Simulation summary

crystal	space group	system	method	remark	result	expt.
Lu2SnN	R-3m	-	PBEsol	-	bulk resistivity at room temperature 16.9 micro-ohm cm	-
Cd5HgS2Te4	P3m1, #156	-	r²SCAN	without LO-TO splitting	maximum zone-center phonon frequency (no LO-TO splitting) 275 cm⁻¹	-
ScGa2AsS3	Cm, #8	-	r²SCAN	-	formation energy from the elements -1.01 eV per atom	-
Mg2TiO4	P-3m1	-	rigid-ion Morse (force field)	without LO-TO splitting	maximum zone-center phonon frequency (no LO-TO splitting) 832 cm⁻¹	Mg2TiO4 (alloy, Fd-3m): highest zone-centre phonon 728 cm⁻¹ (Raman spectroscopy)
Nb6NiAu	Pm-3	-	r²SCAN	-	density of states within about 0.2 eV of the Fermi energy 1.280 states/eV per atom	-
AlMoV2	Ama2, #40	-	r2SCAN+SOC	-	density of states within about 0.2 eV of the Fermi energy 1.168 states/eV per atom	-
ordered Ge0.2Si0.8	C2/m, #12	-	r²SCAN	-	Ge–neighbour distance averaged over the 4 closest atoms 2.398 Å	-
SrCaAuAs	F-43m	-	r²SCAN	-	ρ 6.462 g/cc; nearest-neighbor distance averaged over all atoms 3.219 Å; a-axis length 7.433 Å; mean As-site bond distance (CN = 8) 3.219 Å	-
Ti3NbN4	I4/mmm	-	HISS	-	cell volume per atom 9.5 A^3/atom	-
lithium indium telluride (LiInTe2)	P-3m1, #164	-	r²SCAN	-	electron effective mass 0.25 mₑ	-
ordered Ge0.25Si0.75	P-4m2, #115	biaxially strained by +1.5% in the (001) plane, cell otherwise fixed	HSE06	-	calculated bandgap 0.99 eV	-
Sn3S2I2	C2/m, #12	-	PBEsol	-	cell volume per atom 32.2 A^3/atom	-